Simulation summary

With DFT (PBE), we obtain for Pt4Ni2Si3 (space group Amm2) an average volume per atom of 13.6 Å^3/atom.
Calculations on ordered Sn0.5Si0.5O2 (space group Cmmm) with DFT (PBEsol) yield an average volume per atom of 9.9 Å^3/atom.
With DFT (PBE), we obtain for ordered Sn0.5Ge0.5WO5 (space group Pm) an average volume per atom of 18.1 Å^3/atom.
Calculations on TiVO4 (space group P-421m) with DFT (PBE) yield an average volume per atom of 10.3 Å^3/atom.
With EAM (force field), we obtain for TiCoNi2Al2 (space group Amm2) (remark: doubtful: it relaxed to a cell whose proportions differ from the given one's by over 8%) an average volume per atom of 13.6 Å^3/atom.
With PET-OMat-S (machine-learned potential), we obtain for HfNi4AsP (space group Cmmm) an average volume per atom of 12.7 Å^3/atom.
Calculations on LaIrCd (space group P-62m) with DFT (r2SCAN) yield an average volume per atom of 23.0 Å^3/atom.
Calculations on wurtzite AlSb with PET-OMat-S (machine-learned potential) yield an average volume per atom of 30.2 Å^3/atom. As measured, AlSb (F-43m) has a volume of 28.86 Å³/atom (diffraction).
Calculations on In2PAs (space group P213) with DFT (PBE) yield an average volume per atom of 25.4 Å^3/atom.
With DFT (PBEsol), we obtain for Ti2HfCN2 (space group Imm2) an average volume per atom of 10.3 Å^3/atom.
Calculations on Hf3Zr2TiC3N3 (space group P31m) with PET-OMAD-S (machine-learned potential) yield an average volume per atom of 11.7 Å^3/atom.
Calculations on BaLa2HfO6 (space group P21/c) with DFT (PBEsol) yield an average volume per atom of 16.2 Å^3/atom.